Simulation summary

Within DFT-PBEsol, CoGa2Al6 in P-62m is found to have a near-Fermi-level density of states (DOS, window half-width ≈ 0.2 eV) of 0.265 states/eV per atom, a Hill-averaged shear modulus G$_H$ of 47.54 GPa, a polycrystalline Young's modulus (Hill) of 121.1 GPa, an elastic constant C$_{11}$ of 175.7 GPa, an elastic constant C$_{12}$ of 53.02 GPa and an elastic constant C$_{13}$ of 62.82 GPa. In4SiGe3O14 in P1 was studied in DFT-PBEsol (remark: doubtful), where its hole effective mass (harmonic mean over directions) equals 1.459 m_0. NbSi in Pnma was studied in DFT-r2SCAN, where its near-Fermi-level density of states (DOS, window half-width ≈ 0.2 eV) equals 0.512 states/eV per atom. Within DFT-HSE06, TiGeO$_4$ in I$\bar{4}$m2 (with the lattice vectors of TiSnO$_4$) is found to have a calculated bandgap energy of 3.82 eV. Within DFT (LDA), BaLaTe$_2$ in R$\bar{3}$m (+2% (0001) biaxial strain) is found to have a near-Fermi-level density of states (DOS, window half-width ≈ 0.2 eV) of 0.492 states/eV per atom, a Fermi velocity averaged over the Fermi surface of 5.408 10⁵ m/s, an elastic strain energy of 4.833 meV per atom and a ⟨σ$_∥$⟩ (tension positive) of 1.081 GPa. Experiment gives AgI (iodyrite, P63mc) a size of the birefringence of 0.01 (single crystal, at 589 nm). Experiment gives AgI (phase not stated) a refractive index of 2.22. Experiment gives AgI (zincblende, F-43m) an electronic permittivity of 4.9. NaCl-type AgI was studied in DFT-PBEsol, where its average electronic part of the relative permittivity equals 8.272, its long-wavelength refractive index n$_∞$ averaged over polarisation directions equals 2.876 and its optical birefringence (extraordinary minus ordinary) equals 0.000. In experiments on unstrained SiP (Cmc21), the volume is 20.64 Å³/atom (293 K, diffraction). SiP in P$\bar{3}$m1 (-1% (0001) biaxial strain) was studied in DFT (LDA), where its volume equals 19.5 Å³ per atom. Al$_2$BiSbTe$_4$ in P2/m (2 GPa) was studied in DFT-PBEsol (remark: without LO-TO splitting), where its ω$_{max}$(Γ) equals 265 1/cm. Within r2SCAN+rVV10, Hf$_2$TiMnAl$_3$ in P6mm (remark: doubtful) is found to have a volume of 17.1 Å³ per atom. Experiment gives unstrained Cs3Bi2Br9 (trigonal layered perovskite derivative, P-3m1) an optical gap of 2.6 eV (powder, UV-vis diffuse reflectance). Within GW (G₀W₀@r2SCAN), Cs3Bi2Br9 in P-3m1 (+1.5% biaxial strain in the (0001) plane) is found to have a calculated bandgap energy of 4.22 eV. Within DD-r2SCANH, Mg$_2$CdHgTe$_4$ in P3m1 (+2% (0001) biaxial strain) is found to have a calculated bandgap energy of 1.29 eV. Within PET-OMAD-S (machine-learned potential), AgGaCl$_3$Br in P1 (remark: without LO-TO splitting) is found to have an ω$_{max}$(Γ) of 351 1/cm. Within DFT-r2SCAN, Sb$_2$O$_2$Te in I4/mmm is found to have a calculated bandgap energy of 0.00 eV. AgCdIrH$_6$ in F$\bar{4}$3m was studied in LDA (VWN) (remark: doubtful), where its m$_e$* equals 0.65 m_0. Within BLYP, Mg$_2$AsN$_3$ in Cmc2$_1$ is found to have a hole effective mass (harmonic mean over directions) of 1.305 m_0. Within PET-OMAD-S (machine-learned potential), Li$_3$SbSe$_4$ in I$\bar{4}$2m (remark: without LO-TO splitting) is found to have an ω$_{max}$(Γ) of 365 1/cm. ordered AlP$_{0.2}$Sb$_{0.8}$ in I$\bar{4}$ was studied in PET-OMAD-S (machine-learned potential), where its elastic constant C$_{44}$ equals 38.94 GPa, its Hill-averaged Poisson ratio equals 0.275, its Vickers hardness (empirical model) equals 4.516 GPa, its polycrystalline longitudinal sound velocity equals 4.902 km/s, its isotropic aggregate V$_S$ equals 2.732 km/s and its Debye temperature from elastic wave velocities equals 301.7 K. Ti2Pt in I4/mmm was studied in DFT-r2SCAN, where its in-plane ρλ product equals 9.029 10⁻¹⁶ Ω m² and its product of resistivity and electron mean free path along the c direction equals 15.99 10⁻¹⁶ Ω m². Within HSE12s, NaLaTi2O6 in R3 (remark: doubtful) is found to have a volume of 11.3 Å³ per atom. ordered Sn$_{0.125}$Si$_{0.875}$ in Amm2 (under uniaxial strain of +1.5% in the [001] direction) was studied in PET-MAD-S 1.6 (machine-learned potential), where its volume equals 22.0 Å³ per atom. Within HISS, Hf$_3$ZrTi$_2$Au$_3$Cu$_3$ in Cmm2 (under uniaxial strain of -1.2% in the [001] direction) is found to have a near-Fermi-level density of states (DOS, window half-width ≈ 0.4 eV) of 0.395 states/eV per atom, an elastic strain energy of 1.150 meV per atom and a σ$_{uniaxial}$ (tensile > 0) of -1.782 GPa. Within PBEsol0, CdTlAsSe in R3m is found to have a calculated smallest direct gap of 0.563 eV. Within DFT-HSE06, AgAlSiSe$_4$ in I$\bar{4}$ (under uniaxial strain of +1% in the [001] direction) is found to have a calculated smallest direct gap of 3.234 eV. Zr3SnO in Pm-3m was studied in PBEsol+U (remark: without LO-TO splitting), where its ω$_{max}$(Γ) equals 472 1/cm.